DFT results

crystal & symmetry & case & method & result & measured \\
\hline
r-BN & R3m & at 4.5 GPa & r²SCAN+rVV10 & a-axis length 2.491 Å; cell parameter along the c axis 9.036 Å; ρ 2.546 g/cc; average distance from each atom to its closest neighbor 1.438 Å; d$_{min}$(B–first shell) 1.438 Å; longest B bond length in the first coordination shell 1.438 Å & BN (r-BN, R3m) at ambient pressure: a = 2.504, c = 10.01 Å; BN (rhombohedral, R3m) at ambient pressure: density = 2.25 g/cm³ \\
SrB$_2$S$_4$ & R$\bar{3}$ & - & hybrid DFT (HSE06) & a-axis length 8.665 Å; cell parameter along the c axis 22.20 Å; ρ 2.459 g/cc; average distance from each atom to its closest neighbor 1.982 Å; d$_{min}$(B–first shell) 1.786 Å; longest B bond length in the first coordination shell 1.807 Å & a = 8.605, c = 21.542 Å (diffraction) \\
ZnInPO & Pmc2$_1$ & -1.5% [100] uniaxial strain & DFT (r2SCAN) & a-axis length 3.828 Å; lattice parameter b 6.245 Å; cell parameter along the c axis 5.926 Å; ρ 5.325 g/cc; average distance from each atom to its closest neighbor 2.154 Å; d$_{min}$(P–first shell) 2.289 Å & - \\
ordered GaSe$_{0.75}$S$_{0.25}$ & P6$_3$mc & at 3 GPa & HSE06+D3 & a-axis length 3.660 Å; cell parameter along the c axis 30.55 Å; ρ 5.134 g/cc; average distance from each atom to its closest neighbor 2.400 Å; d$_{min}$(Ga–first shell) 2.342 Å; longest Ga bond length in the first coordination shell 2.423 Å & - \\
Pt4CoAl5 & P4/mmm & - & DFT (PBEsol) & a-axis length 3.017 Å; cell parameter along the c axis 15.11 Å; ρ 11.76 g/cc; average distance from each atom to its closest neighbor 2.598 Å; d$_{min}$(Pt–first shell) 2.626 Å; longest Pt bond length in the first coordination shell 3.083 Å & - \\
SnF$_4$ & C2/c & at 1 GPa & HSE06+D3 & a-axis length 9.829 Å; lattice parameter b 4.896 Å; cell parameter along the c axis 4.872 Å; ρ 5.614 g/cc; average distance from each atom to its closest neighbor 2.070 Å; d$_{min}$(Sn–first shell) 2.069 Å & SnF4 (tetragonal, I4/mmm) at ambient pressure: density = 4.78 g/cm³ \\
ordered Sn$_{1.5}$Si$_{1.5}$N$_4$ & C2 & +1.5% [001] uniaxial strain & hybrid DFT (HSE06) & a-axis length 9.724 Å; lattice parameter b 6.987 Å; cell parameter along the c axis 6.855 Å; ρ 5.447 g/cc; average distance from each atom to its closest neighbor 1.797 Å; d$_{min}$(Si–first shell) 1.704 Å & - \\
C30H32N2O2 & P-1 & at 2 GPa & r²SCAN+D3(BJ) & a-axis length 7.157 Å; cell parameter along the c axis 9.578 Å; ρ 1.506 g/cc; average distance from each atom to its closest neighbor 1.148 Å; d$_{min}$(H–first shell) 1.079 Å; longest H bond length in the first coordination shell 1.094 Å & - \\
CTe$_2$ & Ibam & relaxed from Ibam & r²SCAN+rVV10 & a-axis length 6.443 Å; lattice parameter b 8.576 Å; cell parameter along the c axis 7.224 Å; ρ 4.447 g/cc; average distance from each atom to its closest neighbor 1.909 Å; shortest Te–X distance (X any atom) 1.909 Å & - \\
LiCd$_2$InSe$_4$ & I$\bar{4}$2m & biaxially strained by +3% in the (001) plane & hybrid DFT (HSE06) & a-axis length 6.261 Å; cell parameter along the c axis 11.52 Å; ρ 4.872 g/cc; average distance from each atom to its closest neighbor 2.622 Å; d$_{min}$(Li–first shell) 2.613 Å; longest Li bond length in the first coordination shell 2.613 Å & - \\
scheelite GdNbO$_4$ & - & biaxially strained by +2.4% in the (001) plane & DFT (PBEsol) & a-axis length 5.346 Å; cell parameter along the c axis 10.85 Å; ρ 6.732 g/cc; average distance from each atom to its closest neighbor 1.962 Å; d$_{min}$(Nb–first shell) 1.879 Å; longest Nb bond length in the first coordination shell 1.879 Å & - \\
B1 MgTe & - & - & hybrid DFT (HSE06) & a-axis length 5.924 Å; ρ 4.852 g/cc; average distance from each atom to its closest neighbor 2.962 Å; d$_{min}$(Te–first shell) 2.962 Å; longest Te bond length in the first coordination shell 2.962 Å & MgTe (wurtzite, P63mc): density = 3.85 g/cm³ \\
Hg$_2$MgSTe$_2$ & I$\bar{4}$m2 & - & hybrid DFT (HSE06) & a-axis length 4.482 Å; cell parameter along the c axis 18.83 Å; ρ 6.259 g/cc; average distance from each atom to its closest neighbor 2.700 Å; d$_{min}$(S–first shell) 2.625 Å; longest S bond length in the first coordination shell 2.625 Å & - \\
CeCuPb & P6$_3$/mmc & - & DFT (PBEsol) & a-axis length 4.624 Å; cell parameter along the c axis 7.438 Å; ρ 9.908 g/cc; average distance from each atom to its closest neighbor 2.864 Å & - \\
InGa4N2As3 & R3m & -1.2% uniaxial strain along [11-20] & DFT (PBEsol) & a-axis length 3.729 Å; cell parameter along the c axis 47.07 Å; ρ 5.732 g/cc; average distance from each atom to its closest neighbor 2.210 Å; d$_{min}$(Ga–first shell) 1.931 Å; longest Ga bond length in the first coordination shell 2.464 Å & - \\
PdAgCuO$_4$ & Imma & - & DFT (r2SCAN) & a-axis length 5.607 Å; lattice parameter b 6.176 Å; cell parameter along the c axis 9.571 Å; ρ 6.851 g/cc; average distance from each atom to its closest neighbor 1.992 Å & - \\
SmAsSe & P4/nmm & - & DFT (PBEsol) & a-axis length 3.960 Å; cell parameter along the c axis 8.577 Å; ρ 7.512 g/cc; average distance from each atom to its closest neighbor 2.853 Å; d$_{min}$(Sm–first shell) 2.880 Å; longest Sm bond length in the first coordination shell 3.144 Å & - \\
InGaBi2 & C2/m & +2.4% biaxial strain in the (001) plane & DFT (r2SCAN) & a-axis length 7.128 Å; lattice parameter b 5.559 Å; cell parameter along the c axis 11.81 Å; ρ 8.561 g/cc; average distance from each atom to its closest neighbor 2.908 Å; d$_{min}$(In–first shell) 2.871 Å & - \\
Cs$_4$Mg$_2$Cd$_2$BiSb$_3$ & Fmm2 & at 1.5 GPa & hybrid DFT (HSE06) & a-axis length 9.735 Å; lattice parameter b 9.741 Å; cell parameter along the c axis 17.68 Å; ρ 5.465 g/cc; average distance from each atom to its closest neighbor 3.208 Å; average Bi-site bond length (4 nearest neighbors) 2.989 Å & - \\
ordered Hf$_{0.8}$Ti$_{0.2}$SSe & P3m1 & - & r²SCAN+D3(BJ) & a-axis length 3.654 Å; cell parameter along the c axis 30.04 Å; ρ 6.296 g/cc; average distance from each atom to its closest neighbor 2.568 Å; d$_{min}$(Se–first shell) 2.601 Å; longest Se bond length in the first coordination shell 2.659 Å & - \\
InGaPAs & Pmm2 & - & DFT (r2SCAN) & a-axis length 4.073 Å; lattice parameter b 4.082 Å; cell parameter along the c axis 17.45 Å; ρ 4.988 g/cc; average distance from each atom to its closest neighbor 2.467 Å & - \\
TaWMo$_2$C$_4$ & P3m1 & biaxially strained by -1% in the (0001) plane & DFT (r2SCAN) & a-axis length 2.915 Å; cell parameter along the c axis 11.41 Å; ρ 11.96 g/cc; average distance from each atom to its closest neighbor 2.189 Å; d$_{min}$(C–first shell) 2.168 Å; longest C bond length in the first coordination shell 2.259 Å & - \\
PdSn$_4$ & Ccce & biaxially strained by +3% in the (001) plane & DFT (r2SCAN) & a-axis length 6.677 Å; lattice parameter b 12.02 Å; cell parameter along the c axis 6.176 Å; ρ 7.791 g/cc; average distance from each atom to its closest neighbor 2.817 Å; d$_{min}$(Sn–first shell) 2.817 Å & PdSn4 (Ccce): a = 6.441 Å (298 K, Bond X-ray diffractometry, on the paper's own axes) \\
GeSb$_4$S$_7$ & P$\bar{3}$m1 & biaxially strained by +1.5% in the (0001) plane & r²SCAN+rVV10 & a-axis length 3.933 Å; cell parameter along the c axis 21.36 Å; ρ 4.551 g/cc; average distance from each atom to its closest neighbor 2.702 Å; d$_{min}$(S–first shell) 2.667 Å; longest S bond length in the first coordination shell 2.900 Å & - \\
Cu5Al4 & I4/mmm & - & DFT (r2SCAN) & a-axis length 7.864 Å; cell parameter along the c axis 3.747 Å; ρ 6.101 g/cc; average distance from each atom to its closest neighbor 2.540 Å; d$_{min}$(Cu–first shell) 2.508 Å; longest Cu bond length in the first coordination shell 2.641 Å & - \\
Sr2TeSeV4O16 & C2/m & at 4.5 GPa & DFT (r2SCAN) & a-axis length 15.87 Å; lattice parameter b 5.708 Å; cell parameter along the c axis 8.008 Å; ρ 4.245 g/cc; average distance from each atom to its closest neighbor 1.797 Å; d$_{min}$(O–first shell) 1.652 Å & - \\
Nb$_3$HfO$_8$ & Pmmm & -1% [100] uniaxial strain & DFT (r2SCAN) & a-axis length 2.990 Å; lattice parameter b 6.886 Å; cell parameter along the c axis 6.966 Å; ρ 6.775 g/cc; average distance from each atom to its closest neighbor 2.029 Å; d$_{min}$(Hf–first shell) 2.050 Å & - \\
ordered TiS$_{1.5}$Te$_{0.5}$ & P3m1 & at 4 GPa & r²SCAN+D3(BJ) & a-axis length 3.420 Å; cell parameter along the c axis 11.43 Å; ρ 4.582 g/cc; average distance from each atom to its closest neighbor 2.449 Å; d$_{min}$(S–first shell) 2.356 Å; longest S bond length in the first coordination shell 2.416 Å & - \\
PrNi5 & P6/mmm & +0.8% biaxial strain in the (0001) plane & DFT (PBEsol) & a-axis length 4.825 Å; cell parameter along the c axis 3.905 Å; ρ 9.160 g/cc; average distance from each atom to its closest neighbor 2.463 Å; d$_{min}$(Pr–first shell) 2.786 Å; longest Pr bond length in the first coordination shell 3.104 Å & unstrained PrNi5 (CaCu5 type, P6/mmm): density = 8.55 g/cm³ (X-ray density from lattice constants); unstrained PrNi5 (Zn5Ca type, P6/mmm): a = 4.95, c = 3.97 Å \\
Ca$_2$Cu$_3$PdGe$_2$P$_2$ & C2 & biaxially strained by +2.4% in the (001) plane & DFT (r2SCAN) & a-axis length 5.877 Å; lattice parameter b 10.33 Å; cell parameter along the c axis 5.631 Å; ρ 5.678 g/cc; average distance from each atom to its closest neighbor 2.544 Å; d$_{min}$(Cu–first shell) 2.398 Å & - \\
B2 NiMn & - & - & DFT (PBEsol) & a-axis length 2.869 Å; ρ 7.986 g/cc; average distance from each atom to its closest neighbor 2.485 Å; d$_{min}$(Mn–first shell) 2.485 Å; longest Mn bond length in the first coordination shell 2.485 Å & a = 2.98 Å (diffraction) \\
CsPbBr$_3$ & P4/mbm & -3% [001] uniaxial strain & hybrid DFT (HSE06) & a-axis length 8.346 Å; cell parameter along the c axis 5.853 Å; ρ 4.723 g/cc; average distance from each atom to its closest neighbor 3.125 Å; d$_{min}$(Cs–first shell) 3.741 Å; longest Cs bond length in the first coordination shell 4.173 Å & unstrained CsPbBr3 (orthorhombic, Pnma): density = 4.86 g/cm³ \\